Computed values

r2SCAN gives tetragonal TiWZn6 (P4/mmm) a density of states N(E) averaged over approximately EF ± 0.2 eV of 0.328 states/eV per atom.
LAK gives Co3PdNi3 (R3) a density of states N(E) averaged over approximately EF ± 0.2 eV of 0.836 states/eV per atom, an electron spin polarization in an energy window around EF of -71.82 % and a largest single-site spin moment (m_max) of 2.014 μ_B.
optB88-vdW predicts that tetragonal HfW2Ge3Si3 (I4mm) (cell parameters taken from VW2Ge3Si3) has a density of states N(E) averaged over approximately EF ± 0.2 eV of 0.212 states/eV per atom.
LDA predicts that tetragonal CaSnPb2 (P4/mmm) has a density of states N(E) averaged over approximately EF ± 0.2 eV of 0.376 states/eV per atom.
rev-vdW-DF2 gives GaAlNSb (R3m) (remark: doubtful) a density of states N(E) averaged over approximately EF ± 0.2 eV of 0.247 states/eV per atom and a Fermi-surface average of vF of 9.150 10⁵ m/s.
PBE predicts that a two-dimensional (2D) nanosheet of SnSeTe has a density of states N(E) averaged over approximately EF ± 0.2 eV of 0.395 states/eV per atom.
r2SCAN+D3(BJ)-ATM+SOC predicts that Sn2SSe2Te (P3m1) (at 8 GPa) has a density of states N(E) averaged over approximately EF ± 0.2 eV of 0.494 states/eV per atom.
r2SCAN gives trigonal HgTiNSb (P3m1) (remark: doubtful) a density of states N(E) averaged over approximately EF ± 0.2 eV of 0.098 states/eV per atom.
r2SCAN+rVV10 gives AgWP2Se6 (C2) a density of states N(E) averaged over approximately EF ± 0.2 eV of 0.508 states/eV per atom.
PBE predicts that orthorhombic Pt3GeSi (Cmcm) (-1% (001) biaxial strain) (remark: doubtful) has a density of states N(E) averaged over approximately EF ± 0.2 eV of 0.342 states/eV per atom and a strain energy per atom of 1.695 meV/atom.
revPBE gives AgCu2Al (F-43m) a density of states N(E) averaged over approximately EF ± 0.2 eV of 0.277 states/eV per atom and a Fermi-surface average of vF of 12.27 10⁵ m/s.
r2SCAN gives a two-dimensional (2D) nanosheet of HfVS4 a density of states N(E) averaged over approximately EF ± 0.2 eV of 0.280 states/eV per atom, an electron spin polarization in an energy window around EF of 93.37 % and a largest single-site spin moment (m_max) of 1.151 μ_B.
PBE gives tetragonal In4GaNAs4 (I4mm) (remark: doubtful) a density of states N(E) averaged over approximately EF ± 0.2 eV of 0.429 states/eV per atom.
WC gives orthorhombic Ni4AuCuSn2 (Amm2) a density of states N(E) averaged over approximately EF ± 0.2 eV of 0.586 states/eV per atom.
PBE+D3(BJ) gives MoS2 (R-3m) a density of states N(E) averaged over approximately EF ± 0.2 eV of 0.327 states/eV per atom and an energy per atom referenced to the R3m structure of 259.3 meV/atom.
PBE predicts that L12 trinickel aluminide has a density of states N(E) averaged over approximately EF ± 0.2 eV of 0.861 states/eV per atom, a Fermi-surface average of vF of 2.437 10⁵ m/s, an electron spin polarization in an energy window around EF of -42.83 % and a largest single-site spin moment (m_max) of 0.272 μ_B. Experiment gives it an ordered moment of 0.075 μB (cubic Cu3Au type (L1_2), for Ni, magnetisation).
rSCAN predicts that orthorhombic Al3B5C (Amm2) has a density of states N(E) averaged over approximately EF ± 0.2 eV of 0.165 states/eV per atom.
PW91 gives a two-dimensional (2D) nanosheet of ZrTe2 (zirconium(IV) telluride) a density of states N(E) averaged over approximately EF ± 0.2 eV of 0.296 states/eV per atom.
PBEsol gives tetragonal WCrO6 (P4/mmm) (P = 6 GPa) a density of states N(E) averaged over approximately EF ± 0.2 eV of 0.412 states/eV per atom.
r2SCAN predicts that trigonal Sr2In2SnPb (P3m1) (cell parameters taken from Sr2In2GaPb) has a density of states N(E) averaged over approximately EF ± 0.2 eV of 0.269 states/eV per atom.
PBE+D4 predicts that hexagonal Ga2NP (P-6m2) (cell parameters taken from Al2NP) (remark: doubtful) has a density of states N(E) averaged over approximately EF ± 0.2 eV of 0.057 states/eV per atom.
rVV10 gives trigonal AlBN2 (P-3m1) a density of states N(E) averaged over approximately EF ± 0.2 eV of 0.401 states/eV per atom.
LDA gives orthorhombic CuHfTiAs3 (Pmm2) a density of states N(E) averaged over approximately EF ± 0.2 eV of 0.455 states/eV per atom.
PBEsol gives monoclinic TaW7 (P2/m) a density of states N(E) averaged over approximately EF ± 0.2 eV of 0.403 states/eV per atom.